Calculated properties

| Formula | Symmetry | Functional | Bulk modulus K [GPa] | observed |
|---|---|---|---|---|
| Ti3AlC | Pm-3m, no. 221 | DFT (r2SCAN) | 163 | bulk modulus 140.4 GPa (powder) |